Calculated properties

## Sc₃Ru₂Ni in P4/mmm, iron dopant on a nickel site, site fraction 1/4
PBEsol+SOC results
density of states within about 0.4 eV of the Fermi level: 0.677 states/eV per atom
net spin moment of the cell: 2.242 μB
largest spin moment on one atom: 2.249 μB
largest orbital moment on one atom, in size: 0.118 μB

## In3NAsSb in Imm2, P substituting for N, 1 in 5
r2SCAN+SOC results
density of states within about 0.4 eV of the Fermi level: 0.144 states/eV per atom

## Mg5PdAl in P4/mmm, neutral Pd-on-Al antisite, 56-atom cell
DFT-HSE06 results
density of states within about 0.4 eV of the Fermi level: 0.301 states/eV per atom

## EuCuSb in P63/mmc, Ge substituting for Sb, 1 in 8
DFT-PBEsol results
remark: doubtful
density of states within about 0.4 eV of the Fermi level: 2.564 states/eV per atom

## D019 WIr₃
DFT-PBEsol results
density of states within about 0.4 eV of the Fermi level: 0.555 states/eV per atom

## CoPtNi2Al4 in I4/mmm, neutral Al vacancy, 32-atom cell
DFT-r2SCAN results
density of states within about 0.4 eV of the Fermi level: 0.331 states/eV per atom
spin polarisation near the Fermi level: 0.89 %
net spin moment of the cell: 6.143 μB
largest spin moment on one atom: 1.339 μB

## Ta7Ir in Pm-3, neutral Ta vacancy (14-fold site), 32-atom cell
DFT-PBEsol results
density of states within about 0.4 eV of the Fermi level: 0.876 states/eV per atom

## LaCoC₂ in Amm2
r2SCAN+rVV10 results
density of states within about 0.4 eV of the Fermi level: 0.396 states/eV per atom

## Ba₂PdCuN in P4/mmm, carbon dopant on a nitrogen site, site fraction 1/6
DFT-HSE06 results
density of states within about 0.4 eV of the Fermi level: 0.222 states/eV per atom

## CaFe₄Al₈ in I4/mmm
r2SCAN+rVV10 results
density of states within about 0.4 eV of the Fermi level: 0.450 states/eV per atom
spin polarisation near the Fermi level: -37.11 %
largest spin moment on one atom: 2.139 μB
lab value: ordered moment 0.714 μB (for Fe, 4 K, neutron powder diffraction)

## Y₄Ag₂InGa in R-3m
HSE12s results
density of states within about 0.4 eV of the Fermi level: 0.536 states/eV per atom

## fluorite-type purple gold, sodium dopant on an aluminum site, 12.5% Na doping
TM results
density of states within about 0.4 eV of the Fermi level: 0.334 states/eV per atom

## Hf₂Zr₆SiCN₄ in C2
DFT-r2SCAN results
density of states within about 0.4 eV of the Fermi level: 0.496 states/eV per atom
energy of mixing from HfZr3CN2 and HfZr3SiN2 in the Imm2 structure: 0.104 meV/atom

## Ta₃Nb₄C₇ in R-3m, phosphorus dopant on a carbon site (site 2 of 4), 4.76% P doping
vdW-DF2 results
density of states within about 0.4 eV of the Fermi level: 0.358 states/eV per atom

## Zr₂Ti₃C₅ in Immm
DFT-PBEsol results
density of states within about 0.4 eV of the Fermi level: 0.167 states/eV per atom

## Ti2Pd3 in C2/m, Al substituting for Pd (next to 7 Pd and 5 Ti), 1 in 18
DFT-r2SCAN results
density of states within about 0.4 eV of the Fermi level: 0.819 states/eV per atom